| compound | symmetry | system | functional | remark | result | observed |
|---|---|---|---|---|---|---|
| MoPb2 | P6222 | - | PBE | - | cell volume per atom 22.6 A^3/atom | - |
| lambda-MnO2 | - | - | HSE06 | doubtful: the step to a band edge, which was taken from another method's bands, may not hold here | calculated band-gap energy 2.98 eV | MnO2 (P42/mnm): band gap 0.26 eV (powder) |
| Ti | P6/mmm | - | PBEsol | without LO-TO splitting | highest phonon wavenumber at q = 0 (without LO–TO splitting) 226 1/cm | - |
| AlSb | - | ultrathin sheet | PBE | - | EA 4.40 eV | - |
| ordered Hf0.5Zr0.5Br4 | P2 | same cell size and shape as HfZrCl8 | LAK | - | calculated smallest direct gap 2.947 eV | - |
| TlGaSb2 | P4/mmm | - | SCAN | - | cell volume per atom 26.5 A^3/atom | - |
| CoNi2Cu2 | I4/mmm | - | vdW-DF-C09 | - | average DOS within approximately ±0.2 eV of the Fermi level 1.335 states/eV per atom; spin polarization near the Fermi level -67.44 %; highest spin moment of any atom 1.619 μ_B | - |
| AlInGa2O6 | P-3m1 | - | HSE06 | - | calculated band-gap energy 3.89 eV | - |
| VNbS4 | - | ultrathin sheet | PBE | - | average DOS within approximately ±0.2 eV of the Fermi level 0.868 states/eV per atom | - |
| Mg6AuPd | P4/mmm | - | PET-OMat-S (machine-learned potential) | - | bulk modulus K 58 GPa | - |
| gamma-Ge3N4 | Fd-3m | - | PBEsol | - | static εr 15.6 | Ge3N4 (phase not stated): static permittivity 6.5 (film) |
| Ga6P5As | Pmm2 | (100) biaxial strain, ε = -0.8% | HSE06@PBE | - | calculated smallest direct gap 2.183 eV | - |
| TiGeSi | F222 | - | MACE-MPA-0 (machine-learned potential) | - | cell volume per atom 15.1 A^3/atom | - |
| Y2O2Te | I4/mmm | - | GW (G₀W₀@PBEsol) | - | calculated band-gap energy 2.04 eV | - |
| rock-salt NbC | Fm-3m | - | LAK | - | average DOS within approximately ±0.2 eV of the Fermi level 0.358 states/eV per atom; average vF 8.379 10⁵ m/s; direction-averaged Drude plasma frequency 7.611 eV; direction-averaged ρλ 7.237 10⁻¹⁶ Ω m² | - |
| monoclinic GaAlO3 | C2/m | +1.5% biaxial strain in the (001) plane, other dimensions held | SevenNet-l3i5 (machine-learned potential) | - | E_strain 5.724 meV/atom; half-trace of the in-plane stress tensor (compression negative) 5.708 GPa | - |